DFT results

According to r²SCAN shifted to the HSE06 gap, Ni3V2S8 in Pbam has an a-axis refractive index at 589 nm of 3.38, a b-axis refractive index at 589 nm of 3.42 and a nc(589 nm) of 4.74.

At the r²SCAN shifted to the HSE06 gap level, orthorhombic ZnB4O7 in Cmcm shows an a-axis refractive index at 589 nm of 1.72, a b-axis refractive index at 589 nm of 1.73 and a nc(589 nm) of 1.74.

At the r²SCAN shifted to the HSE06 gap level, monoclinic Bi3GaSb2O11 in Pc shows a n at 589 nm along the indicatrix axis 30° from the crystallographic c axis of 2.26, a b-axis refractive index at 589 nm of 2.27 and a principal refractive index at 589 nm (15° from a) of 2.27.

At the r²SCAN shifted to the HSE06 gap level, Eu2(C2O4)(HPO3)2·4H2O in P-1 shows a real part of the refractive index at 589 nm with the electric field 43° off the b axis of 1.57, a real part of the refractive index at 589 nm with the electric field 48° off the b axis of 1.64 and a n at 589 nm along the indicatrix axis 47° from the crystallographic c axis of 1.69.

At the r²SCAN+rVV10 shifted to the HSE06 gap level, triclinic C14H19CrNO2S2 in P-1 shows a principal refractive index at 589 nm (49° from a) of 1.85, a real part of the refractive index at 589 nm with the electric field 38° off the b axis of 1.88 and a n at 589 nm along the indicatrix axis 25° from the crystallographic c axis of 1.95.

According to r²SCAN shifted to the HSE06 gap, CeTi2O6 in C2/c has a principal refractive index at 589 nm (48° from a) of 2.44, a b-axis refractive index at 589 nm of 2.51 and a n at 589 nm along the indicatrix axis 23° from the crystallographic c axis of 2.62.

At the r²SCAN+rVV10 shifted to the HSE06 gap level, tetragonal RbGeBr2Cl in P4/mmm shows a no(589 nm) of 2.95 and a nc(589 nm) of 2.59.

At the r²SCAN+rVV10 shifted to the HSE06 gap level, rhombohedral MnPSe3 in R-3 shows a no(589 nm) of 3.15 and a nc(589 nm) of 2.58.

According to r²SCAN+U shifted to the HSE06 gap, monoclinic RbVBP2O8(OH) in P21/c has a b-axis refractive index at 589 nm of 1.60, a principal refractive index at 589 nm (32° from a) of 1.63 and a n at 589 nm along the indicatrix axis 20° from the crystallographic c axis of 1.66.

According to r²SCAN shifted to the HSE06 gap, orthorhombic Nd3GaO6 in Cmc21 has an a-axis refractive index at 589 nm of 1.97, a b-axis refractive index at 589 nm of 1.97 and a nc(589 nm) of 1.99.

According to r²SCAN shifted to the HSE06 gap, tetragonal GdSeF in P4/nmm has a no(589 nm) of 2.86 and a nc(589 nm) of 2.51.

At the r²SCAN shifted to the HSE06 gap level, tetragonal LaScO3 in I4/mcm shows a no(589 nm) of 2.11 and a nc(589 nm) of 2.23. In the lab, LaScO3 (Pnma) shows a refractive index of 2.11 (film, ellipsometry at 400 nm).

At the r²SCAN+rVV10 shifted to the HSE06 gap level, Zn2PaI8 in C2/m shows a b-axis refractive index at 589 nm of 1.85, a refractive index at 589 nm nearly normal to the ab plane of 1.88 and a principal refractive index at 589 nm (3° from a) of 1.91.

According to r²SCAN+rVV10 shifted to the HSE06 gap, triclinic Cu2TeCl2 in P-1 has a principal refractive index at 589 nm (29° from a) of 2.11, a n at 589 nm along the indicatrix axis 28° from the crystallographic c axis of 2.34 and a real part of the refractive index at 589 nm with the electric field 59° off the b axis of 3.03.

According to r²SCAN+rVV10 shifted to the HSE06 gap, monoclinic TlCdVO4 in P21/m has a b-axis refractive index at 589 nm of 2.09, a principal refractive index at 589 nm (7° from a) of 2.17 and a refractive index at 589 nm nearly normal to the ab plane of 2.19.

At the r²SCAN+rVV10 shifted to the HSE06 gap level, orthorhombic Cs3CdI5 in Pnma shows an a-axis refractive index at 589 nm of 1.89, a b-axis refractive index at 589 nm of 1.92 and a nc(589 nm) of 1.90.

At the r²SCAN shifted to the HSE06 gap level, trigonal Cs3PbHg2F9 in P-3m1 shows a no(589 nm) of 1.74 and a nc(589 nm) of 1.76.

At the r²SCAN shifted to the HSE06 gap level, monoclinic RbCdBe2F8 in C2/m shows a b-axis refractive index at 589 nm of 1.43, an a-axis refractive index at 589 nm of 1.45 and a RI (λ = 589 nm, ⊥ ab plane) of 2.00.

At the r²SCAN+rVV10 shifted to the HSE06 gap level, monoclinic KUOS2 in P21/m shows a principal refractive index at 589 nm (30° from a) of 1.98, a n at 589 nm along the indicatrix axis 46° from the crystallographic c axis of 2.12 and a b-axis refractive index at 589 nm of 2.27.

At the r²SCAN shifted to the HSE06 gap level, orthorhombic YSc2IO8 in Cmmm shows an a-axis refractive index at 589 nm of 1.92, a b-axis refractive index at 589 nm of 1.99 and a nc(589 nm) of 2.04.

At the r²SCAN+rVV10 shifted to the HSE06 gap level, NaGaTe2 in I4/mcm shows a no(589 nm) of 3.32 and a nc(589 nm) of 3.68.

At the r²SCAN+rVV10 shifted to the HSE06 gap level, triclinic C22H32MnN12O10 in P-1 shows a real part of the refractive index at 589 nm with the electric field 49° off the b axis of 1.47, a n at 589 nm along the indicatrix axis 38° from the crystallographic c axis of 1.81 and a principal refractive index at 589 nm (47° from a) of 1.87.

At the r²SCAN shifted to the HSE06 gap level, monoclinic SrMgCu2H6 in C2/c shows a principal refractive index at 589 nm (7° from a) of 2.38, a b-axis refractive index at 589 nm of 2.50 and a refractive index at 589 nm nearly normal to the ab plane of 2.63.

At the r²SCAN+U shifted to the HSE06 gap level, Ba4Mn3ThO12 in R-3m shows a no(589 nm) of 2.20 and a nc(589 nm) of 2.31.

At the r²SCAN+rVV10 shifted to the HSE06 gap level, C10H10Ag3N3O12S2 in Pc shows a principal refractive index at 589 nm (18° from a) of 1.69, a b-axis refractive index at 589 nm of 1.80 and a n at 589 nm along the indicatrix axis 52° from the crystallographic c axis of 1.98.

At the r²SCAN+U shifted to the HSE06 gap level, monoclinic Li3MnTaO6 in C2 shows a RI (λ = 589 nm, ⊥ ab plane) of 2.08, a b-axis refractive index at 589 nm of 2.17 and an a-axis refractive index at 589 nm of 2.19.

At the r²SCAN+rVV10 shifted to the HSE06 gap level, rhombohedral Tl3Er3PaS8 in R-3m shows a no(589 nm) of 2.57 and a nc(589 nm) of 2.54.

According to r²SCAN shifted to the HSE06 gap, tetragonal LiBaZr2F11 in I4/m has a no(589 nm) of 1.57 and a nc(589 nm) of 1.59.

At the r²SCAN+rVV10 shifted to the HSE06 gap level, triclinic KHg2RuBr8 in P-1 shows a real part of the refractive index at 589 nm with the electric field 10° off the b axis of 2.05, a principal refractive index at 589 nm (37° from a) of 2.33 and a n at 589 nm along the indicatrix axis 49° from the crystallographic c axis of 2.41.

According to r²SCAN+rVV10 shifted to the HSE06 gap, Rb2BeGeCl6 in R3m has a no(589 nm) of 1.78 and a nc(589 nm) of 1.73.

At the r²SCAN+rVV10 shifted to the HSE06 gap level, tetragonal AuCl in I41/amd shows a no(589 nm) of 2.48 and a nc(589 nm) of 2.72.

According to r²SCAN+rVV10 shifted to the HSE06 gap, ScPSe2S2 in P-1 has a n at 589 nm along the indicatrix axis 27° from the crystallographic c axis of 2.58, a real part of the refractive index at 589 nm with the electric field 22° off the b axis of 2.79 and a principal refractive index at 589 nm (4° from a) of 2.92.